Task: estimate the DFT-PBEsol result for fcc copper (remark: doubtful).
Answer: elastic constant C11 206.3 GPa, Poisson's ratio (Hill average) 0.341 and longitudinal speed of sound in a polycrystal 5.130 km/s
When it is measured, the C11 is 169 GPa (cubic, single crystal, 298 K, adiabatic), the Poisson's ratio is 0.34 (polycrystal, 295 K) and the longitudinal speed of sound is 4.6 km/s (commercially pure copper M2).

Task: estimate the PET-OMat-S (machine-learned potential) result for intermetallic Au<sub>2</sub>AgSn (space group P-6m2).
Answer: elastic constant C11 73.23 GPa, elastic constant C12 73.29 GPa, elastic constant C13 65.51 GPa, elastic constant C33 137.3 GPa and elastic constant C44 22.40 GPa

Q: What does PET-OMat-S (machine-learned potential) give for AgAl3 (space group I4/mmm)?
A: The elastic constant C11 is 96.03 GPa, the elastic constant C12 is 74.00 GPa, the elastic constant C13 is 62.37 GPa, the elastic constant C33 is 117.7 GPa and the elastic constant C44 is 2.11 GPa.

Task: estimate the MACE-MPA-0 (machine-learned potential) result for intermetallic LaAl<sub>6</sub> (space group Pm-3m) (remark: doubtful: the cell is unstable against strain in DFT).
Answer: elastic constant C11 57.98 GPa, elastic constant C12 25.33 GPa and elastic constant C44 -35.21 GPa

Q: What does DFT-PBEsol give for CaGeN<sub>2</sub> (space group R-3m) (remark: doubtful: the cell is unstable against strain in DFT)?
A: The elastic constant C11 is 89.08 GPa, the elastic constant C12 is 33.24 GPa, the elastic constant C13 is 46.36 GPa, the elastic constant C33 is 218.3 GPa and the elastic constant C44 is -8.63 GPa.

Q: What does WC give for double perovskite cesium silver indium bromide (space group Fm-3m) (keeping the Cs<sub>2</sub>AgBiBr<sub>6</sub> lattice)?
A: The elastic constant C11 is -33.86 GPa, the elastic constant C12 is 44.41 GPa and the elastic constant C44 is 7.42 GPa.

Task: estimate the DFT-PBEsol result for delta-TiH2 (space group Fm-3m) (remark: doubtful: the cell is unstable against strain in DFT).
Answer: elastic constant C11 128.4 GPa, elastic constant C12 164.1 GPa and elastic constant C44 -14.68 GPa

Task: estimate the DFT-PBEsol result for NaNCS (space group R3m) (remark: doubtful: the cell is unstable against strain in DFT).
Answer: elastic constant C11 20.27 GPa, elastic constant C12 13.60 GPa, elastic constant C13 15.73 GPa, elastic constant C33 60.41 GPa and elastic constant C44 -4.64 GPa